Simulation summary

r2SCAN gives Sr2ScNbO6 (I4/m, no. 87) (uniaxial [100] strain of -1.5%) (remark: doubtful) a directionally averaged hole effective mass (harmonic mean) of 2.125 mₑ. r2SCAN gives L10 AuCu (P4/mmm) (-1% biaxial strain in the (001) plane) a frequency of the lowest Γ-point optical mode (negative values denote imaginary frequencies) of 132.1 cm-1. GLLB-SC predicts that YScInN3 (C2/m, no. 12) (pressure: 8 GPa) has a theoretical E_g (direct) of 3.155 eV. r2SCAN predicts that HfRhSi (P-62m, no. 189) (fixed HfRhGe cell) has a DOS within ~0.2 eV of E_F of 0.572 states/eV per atom. PBE predicts that Pb2TiSnO6 (Pmm2) (+1% uniaxial strain along [100]) has an effective mass of electrons of 0.60 mₑ. PBE predicts that Ba2ZrTiO6 (P4/mmm) (remark: doubtful: it includes the strain energy of another functional's geometry) has a ΔH_f of -3.16 eV per atom. PBEsol gives Ba3B2As4 (P2_12_12_1, no. 19) (under biaxial strain of -2% in the (010) plane) an average volume per atom of 29.4 Å³/atom. PET-OMat-S (machine-learned potential) predicts that In2Te5 (I4/m) has a B_0 of 15 GPa. PBE predicts that Cd4S3Se (Pmm2, no. 25) (under biaxial strain of +1.6% in the (001) plane) has a frequency of the lowest Γ-point optical mode (negative values denote imaginary frequencies) of 43.80 cm-1. PBEsol gives ZrMo3N4 (P-3m1, no. 164) an average volume per atom of 10.3 Å³/atom. PBEsol predicts that NbW3CrN5 (P3m1, no. 156) (under biaxial strain of -1.5% in the (0001) plane) has a net spin moment of 0.05 μB per atom. PBE predicts that BaSr2O3 (P-3m1, no. 164) (ordered P-3m1 structure with 17% unlike-atom pairs) (remark: doubtful: it includes the strain energy of another functional's geometry) has a ΔH_f of -2.60 eV per atom. PBE gives Zr2AlN MAX phase a DOS within ~0.2 eV of E_F of 0.380 states/eV per atom. GFN1-xTB (tight binding) predicts that MoSSe (P6_3mc, no. 186) (under biaxial strain of +0.75% in the (0001) plane) (remark: doubtful: it relaxed to a cell whose proportions differ from the given one's by over 8%) has an average volume per atom of 19.2 Å³/atom. Experimentally, Ge3N4 (Fd-3m) has a highest zone-centre phonon of 856 cm⁻¹ (powder, Raman spectroscopy). PBE gives γ-germanium(IV) nitride (remark: without LO-TO splitting) an ω_max(Γ) of 797 cm-1. PBE predicts that YAlTaNbO8 (P2) (-1% uniaxial strain along [010]) has an average volume per atom of 11.7 Å³/atom. PBEsol gives Pt4Pd2GeSi2 (Immm) (-1.5% uniaxial strain along [010]) an average volume per atom of 15.6 Å³/atom. rigid-ion Morse (force field) predicts that MgZnO2 (R-3m, no. 166) (-2.25% strain along [0001], no Poisson relaxation) has a strain energy E_s of 4.967 meV/atom and a uniaxial stress (tension positive) of -7.701 GPa. Experiment gives NbCo2 (Fd-3m) at ambient pressure a volume of 12.95 Å³/atom (diffraction). r2SCAN predicts that C36 NbCo2 (P63/mmc) (at 20 GPa) has an average volume per atom of 11.6 Å³/atom. In the lab, IrSi (Pnma) at ambient pressure shows a volume of 13.99 Å³/atom (diffraction). PBEsol predicts that iridium monosilicide (F-43m, no. 216) (pressure: 12 GPa) has an average volume per atom of 17.4 Å³/atom. In the lab, unstrained SiC (4H, P63mc) shows a = 3.081, c = 10.085 Å. In the lab, unstrained SiC (mixed 4H and 6H, P63mc) shows a density of 3.21 g/cm³ (ceramic, sintered with 1.5 wt% C added, about 0.6 wt% O in powder). PBEsol predicts that 4H-silicon carbide (under biaxial strain of -3.6% in the (0001) plane) has a cell length a of 2.971 Å, a lattice parameter c of 10.16 Å, a density of 3.429 g cm⁻³, an avg. NN distance r_NN of 1.838 Å, a smallest first-neighbour distance of silicon of 1.837 Å and a longest Si bond length in the first coordination shell of 1.883 Å. GFN1-xTB (tight binding) gives W4Se7Te (P3m1) a theoretical bandgap of 0.85 eV. Measurements on NiPbO3 (R3c) find a = 5.363, c = 14.09 Å. PBE+U gives NiPbO3 (R3c, no. 161) a cell length a of 5.440 Å and a lattice parameter c of 14.40 Å. r2SCAN gives AlGaP2 (F-43m) (remark: doubtful: it includes the strain energy of another functional's geometry) a relative energy E_rel (reference: P-4m2 ordering) of -0.617 meV/atom.